cubic Ag3AsO4 (trisilver arsenate) (P-43n, no. 218), external pressure of 2 GPa | DFT-r2SCAN | cell volume per atom 14.2 Å^3/atom; vs experiment: Ag3AsO4 (P-43n) at ambient pressure: volume 14.31 Å³/atom (diffraction)
rhombohedral Mg2O6SnZr (R3, no. 146) | DFT-r2SCAN | cell volume per atom 11.3 Å^3/atom
Nb3In (Pm-3n), -2% biaxial strain in the (001) plane | MS0 | cell volume per atom 18.1 Å^3/atom; vs experiment: unstrained Nb3In (Pm-3n): volume 18.64 Å³/atom (diffraction)
monoclinic Cl4K2RbTl (P2/m, no. 10) | AM05 | cell volume per atom 33.7 Å^3/atom